Ru$_{3}$RhCo$_{6}$ (space group #156), +1.5% uniaxial strain along [1-100] by r2SCAN meta-GGA (remark: doubtful) -> atomic volume 12.1 Å³/atom
C20H16Br2 (space group P-1), at 3 GPa by HSE06+D3 -> atomic volume 9.0 Å³/atom [experiment: C20H16Br2 (P-1) at ambient pressure: volume 10.60 Å³/atom (133 K, diffraction)]
Mg$_{2}$HgZnSe$_{3}$S (space group #8), at 4.5 GPa by GLLB-SC -> theoretical E$_{g}$^dir 2.681 eV
Mg$_{2}$ZrTiPt$_{4}$Bi$_{4}$ (space group #82) by r2SCAN meta-GGA -> theoretical energy band gap 0.00 eV